4H-silicon carbide, started as P63mc; r2SCAN; volume 10.3 Å³ per atom [measured: SiC (R3m): volume 10.35 Å³/atom (diffraction)]
CsKCa2As2 [P4mm]; MVS; mean electron effective mass 0.31 electron masses